DFT results

According to Stillinger-Weber (force field), Cd4S3Se in Amm2 (-1.5% uniaxial strain along [010]) has a mean atomic volume of 25 Å^3/atom. When unstrained ThRu2 (Fd-3m) is measured, the volume is 18.67 Å³/atom (diffraction). According to DFT (PBEsol), cubic ThRu2 in Fd-3m ((001) in-plane biaxial strain of -1%) has a mean atomic volume of 18 Å^3/atom. At the SevenNet-0 (machine-learned potential) level, ferroelectric lithium niobate in R3c (uniaxial strain ε = +1.6% along [11-20]) shows an E_strain of 1.047 meV/atom and a uniaxial stress σ (positive in tension) of 1.867 GPa. At the DFT (PBEsol) level, tetragonal LaAgCoGe2 in I-4m2 (keeping the LaCuCoGe2 lattice) shows an electronic DOS in a window of about ±0.2 eV centered on the Fermi energy of 0.735 states/eV per atom, a spin polarization near the Fermi level of -45.33 % and a largest on-site spin moment of 0.983 μ_B. At the DFT (PBEsol) level, rock salt germanium monosulfide shows a Voigt–Reuss–Hill shear modulus of 54.27 GPa, a Young's modulus E in the Hill approximation of 130.6 GPa, a C11 of 202.7 GPa, a C12 of 8.77 GPa, a C44 of 36.03 GPa and an isotropic Poisson ratio (VRH) of 0.203. At the SevenNet-l3i5 (machine-learned potential) level, cubic lithium aluminide in Fd-3m (keeping the LiGa lattice) (remark: without LO-TO splitting) shows an ω_max(Γ) of 400 1/cm. At the PBE+D3 level, rhombohedral Au5Bi in R32 shows a mean atomic volume of 20 Å^3/atom. According to DFT (PBEsol), rhombohedral Ge2ZrTiO6 in R3m (uniaxial strain ε = -2.4% along [0001]) has a calculated min. direct gap of 2.637 eV. At the DFT (PBEsol) level, a 2D sheet of HfMoS4 shows an electronic DOS in a window of about ±0.2 eV centered on the Fermi energy of 0.514 states/eV per atom. According to DFT (PBEsol), tetragonal Mn5CdSe in P4/mmm has an a of 3.820 Å, a c of 6.820 Å, a mass density of 7.775 g cm⁻³ and an average nearest-neighbor distance ⟨d_NN⟩ of 2.508 Å. According to r2SCAN+D4, orthorhombic AgMg2GaSe4 in Pmn2_1 ((010) in-plane biaxial strain of +1.2%) has an E_strain of 1.820 meV/atom and an average of the two in-plane principal stresses (tension taken as positive) of 0.957 GPa. In the lab, SnS (Pnma) shows a bulk modulus of 36.6 GPa (synchrotron powder XRD under pressure). At the DFT (PBE) level, rock-salt SnS in Fm-3m shows a bulk modulus B of 56 GPa. At the DFT (PBE) level, trigonal LuAlP2 in P3m1 (remark: without LO-TO splitting) shows an ω_max(Γ) of 395 1/cm. According to DFT (PBEsol), a 2D sheet of SnHfS2Se2 has a formation energy per atom of -0.8 eV/atom. According to DFT (r2SCAN), Al6Sb5Bi in P-4m2 has a formation energy per atom of -0.2 eV/atom. As measured, NaBiO3 (R-3) at ambient pressure has a band gap of 2.53 eV. At the HSE06@PBE level, ilmenite sodium bismuthate (at 1.5 gigapascals) shows a calculated band gap E_g of 2.5 eV. According to DFT (PBEsol), Hf3SiO8 in Amm2 has a formation energy per atom of -3.2 eV/atom. At the DFT-LDA level, trigonal HfTaVTe6 in P3m1 shows an electronic DOS in a window of about ±0.2 eV centered on the Fermi energy of 0.638 states/eV per atom, a spin polarization near the Fermi level of 6.59 % and a largest on-site spin moment of 0.780 μ_B. At the PBE+D3(BJ) level, cubic MgLu2S4 in Fd-3m ((001) in-plane biaxial strain of +1.2%) shows a calculated min. direct gap of 1.704 eV. At the DFT (PBEsol) level, hexagonal LaCo3Si2 in P6/mmm shows a mass density of 7.364 g cm⁻³, an average nearest-neighbor distance ⟨d_NN⟩ of 2.434 Å, an a of 5.279 Å, a c of 3.475 Å and an average nearest-neighbor distance at the 8-coordinate Co site of 2.475 Å. According to DFT (PBEsol), rhombohedral PbZnTe2 in R3m (keeping the HgZnTe2 lattice) (remark: doubtful) has an electronic DOS in a window of about ±0.2 eV centered on the Fermi energy of 0.089 states/eV per atom. Experimentally, Ca (Fm-3m) has a volume of 43.93 Å³/atom (298 K, diffraction). At the SCAN level, beta-calcium shows a mean atomic volume of 43 Å^3/atom. At the DFT (PBEsol) level, La3In4Cl in I4/mcm shows a formation energy per atom of -0.9 eV/atom. According to DFT (PBEsol), orthorhombic Fe2Ge3Si in Fmm2 has an electronic DOS in a window of about ±0.4 eV centered on the Fermi energy of 0.459 states/eV per atom and a largest on-site spin moment of 1.188 μ_B.